DFT results

We ran PBE on hexagonal titanium nickel gallium silicide Ti$_{3}$Ni$_{3}$GaSi$_{2}$ (space group No. 189) and found that its volume is 13.6 Å³/atom. We ran r2SCAN+U on Pb8BeMn8O11(BO3)7 (space group P1) (remark: the magnetic order is undecided) and found that its net moment is 0.55 μB/atom. We ran r2SCAN+rVV10 on MgH4TeO6 (space group P1) and found that its density is 4.20 g/cm³, its energy above competing phases is 20 meV/atom and its cohesive energy is 4.00 eV/atom. When triclinic P$_{8}$O$_{17}$ (space group No. 1) is calculated with r2SCAN+D4, the volume is 13.4 Å³/atom. We ran HSE06 on ZrTiF6 (space group Fm-3m) and found that its net moment is 0.00 μB/atom. We ran r2SCAN+D4 on triclinic Pt$_{5}$C$_{2}$O$_{2}$Cl$_{10}$ (space group No. 1) and found that its energy of formation is -0.58 eV/atom. As measured, Cu2GeS3 (Cc) has a band gap of 1.65 eV (powder, 295 K, quantum-efficiency edge). When monoclinic Cu2GeS3 (space group Cc) is calculated with r2SCAN, the calculated band gap is 0.43 eV. We ran a learned potential, which relaxed it where DFT didn't on monoclinic rubidium thallium lead sulfide RbTlPbS$_{2}$ (space group No. 11) and found that its volume, as a learned potential alone relaxes it is 30.05 Å³ per atom, its formation energy, as a learned potential alone relaxes it is -0.718 eV per atom and its energy above rivals, as a learned potential alone relaxes it is -20 meV per atom. As measured, MnTe (NiAs type, P63/mmc) has an ordered moment of 5 μB (for Mn). We ran r2SCAN+rVV10 on monoclinic manganese telluride (space group No. 11) and found that its largest atomic moment is 4.27 μB, its magnetisation is 0.00 T and its lead of parallel spins over the best other order is -283 meV per magnetic atom. We ran r2SCAN+U on orthorhombic strontium manganese hafnium oxide SrMnHf$_{2}$O$_{6}$ (space group No. 63) and found that its net moment is 0.00 μB/atom. We ran PBE on Zn3Mn5O12 (space group P1) and found that its calculated band gap is 0.52 eV. We ran r2SCAN on tetragonal KIF$_{2}$ (space group No. 123) and found that its energy of formation is -1.86 eV/atom.